Simulation summary

With PBE+D3(BJ), we obtain for MoWS3Se (P3m1) (-4.5% uniaxial strain along [0001], other dimensions held) (remark: doubtful) an ε∞ (isotropic average) of 13.93 and a mean long-wavelength refractive index of 3.732.
In the lab, Ga0.25Al0.75As (alloy, F-43m) shows a refractive index of 3.08 (film, at 1310 nm, m-line grating coupling). Calculations on ordered Ga0.25Al0.75As (Cm) with LDA (remark: doubtful) yield an ε∞ (isotropic average) of 10.33 and a mean long-wavelength refractive index of 3.214.
With PBEsol, we obtain for Zn3HgS3Se (P3m1) (remark: doubtful) an ε∞ (isotropic average) of 7.449 and a mean long-wavelength refractive index of 2.729.
When AlN (P63mc) is measured, the electronic permittivity is 4.6. With PBE+D3(BJ), we obtain for layered hexagonal AlN (started as P63/mmc) an ε∞ (isotropic average) of 4.635.
With r²SCAN, we obtain for ScGa2InN4 (P3m1) an ε∞ (isotropic average) of 6.113.
Calculations on Mo4Se5Te3 (Pm) (-1.5% biaxial strain in the (001) plane) with PBE+D3(BJ) (remark: doubtful) yield an ε∞ (isotropic average) of 15.86 and a mean long-wavelength refractive index of 3.982.
As measured, RbBr (Fm-3m) has a refractive index of 1.6 (at 351 nm). As measured, RbBr (NaCl structure, Fm-3m) has an electronic permittivity of 2.33 (square of refractive index). Calculations on RbBr (Pm-3m) with PBEsol yield an ε∞ (isotropic average) of 2.998, a mean long-wavelength refractive index of 1.731 and an extraordinary minus ordinary refractive index of 0.000.
Measurements on unstrained SiO2 (P43212) find an electronic permittivity of 2.211 (in the basal plane). Measurements on unstrained SiO2 (low cristobalite, P41212) find a refractive index of 1.486 (at 589 nm, mean refractive index over directions). Calculations on alpha-cristobalite SiO2 (P41212) (+2% uniaxial strain along [110]) with PBE yield an ε∞ (isotropic average) of 2.195, a mean long-wavelength refractive index of 1.482 and a lowest ω_opt(Γ) (< 0 if imaginary) of 27.67 cm⁻¹.